DFT results

* In₂NiF₄ (No. 139): r²SCAN (remark: not the ground state) volumetric mass density 5.221 g/cm³, average nearest-neighbor distance 2.228 Å, length of lattice vector a 4.002 Å, cell parameter along the c axis 14.47 Å, average of the 6 shortest interatomic distances from the Ni site 1.992 Å
* LaPt₅ (No. 191): GGA-PBE volumetric mass density 16.23 g/cm³, average nearest-neighbor distance 2.791 Å, length of lattice vector a 5.446 Å, cell parameter along the c axis 4.439 Å, average first-shell bond length around the Pt site 2.721 Å; vs lab value: a = 5.393, c = 4.388 Å
* cubic perovskite SrNbO₃ (No. 221), +2.4% (001) biaxial strain: GGA-PBE volumetric mass density 5.474 g/cm³, average nearest-neighbor distance 2.211 Å, shortest Sr–neighbor distance in the first coordination shell 2.888 Å, longest Sr bond length in the first coordination shell 2.941 Å, perpendicular strain ε⊥ along the (001) normal -1.355 %
* PdPtTe₄O₁₀ (No. 2): rVV10 volumetric mass density 6.612 g/cm³, average nearest-neighbor distance 1.958 Å, length of lattice vector a 5.573 Å, lattice parameter b 6.822 Å, cell parameter along the c axis 7.495 Å, average of the 3 shortest interatomic distances from the Te site 1.948 Å
* B1 CaS: GGA-PBE volumetric mass density 2.565 g/cm³, average nearest-neighbor distance 2.858 Å, length of lattice vector a 5.717 Å, average of the 6 shortest interatomic distances from the S site 2.858 Å; vs lab value: density = 2.61 g/cm³ (cubic, theoretical density), a = 5.697 Å
* Ge2SSe3 (P3m1): PBE+D3(BJ) volumetric mass density 5.323 g/cm³, average nearest-neighbor distance 2.527 Å, length of lattice vector a 3.551 Å, cell parameter along the c axis 11.83 Å, average of the 6 shortest interatomic distances from the Ge site 2.534 Å
* ThCdSe₃ (No. 63): GGA-PBEsol volumetric mass density 7.718 g/cm³, average nearest-neighbor distance 2.801 Å, length of lattice vector a 4.079 Å, lattice parameter b 13.33 Å, cell parameter along the c axis 9.201 Å, average of the 6 shortest interatomic distances from the Cd site 2.817 Å
* SbHF2 (P4/mmm): GGA-PBE volumetric mass density 3.312 g/cm³, average nearest-neighbor distance 2.137 Å, length of lattice vector a 4.416 Å, cell parameter along the c axis 4.133 Å, average of the 6 shortest interatomic distances from the Sb site 2.161 Å